Calculated properties

Cs2KRbS6 (Cm) by r2SCAN meta-GGA -> mean atomic volume 31.9 Å^3/atom
Cu2TeI6 (R-3) by r2SCAN+D3(BJ) -> mean atomic volume 35.4 Å^3/atom
NiNd2O4 (I4/mmm) by SevenNet-0 (machine-learned potential) -> mean atomic volume 13.8 Å^3/atom [measured: volume 12.96 Å³/atom (diffraction)]
Zr4Mg5 (I4/mmm), (110) plane strained biaxially by +2% by r2SCAN+D3(BJ) -> mean atomic volume 22.7 Å^3/atom